Computed values

With SCAN, we obtain for Al$_{3}$PAs$_{2}$ (space group #119) (under uniaxial strain of +1.2% in the [001] direction) a volume of 22.1 Å^3/atom.

Calculations on AlNi (space group #12) with PET-MAD-S 1.6 (machine-learned potential) yield a volume of 12.2 Å^3/atom. Measurements on AlNi (Pm-3m) find a volume of 11.96 Å³/atom (diffraction).

Calculations on NiRuSi$_{4}$ (space group #166) (at p = 2.5 GPa) with rev-vdW-DF2 yield a volume of 14.1 Å^3/atom.

Calculations on Al$_{3}$Cu$_{2}$Pt (space group #42) (at p = 1.5 GPa) with PET-OMat-S (machine-learned potential) yield a volume of 14.2 Å^3/atom.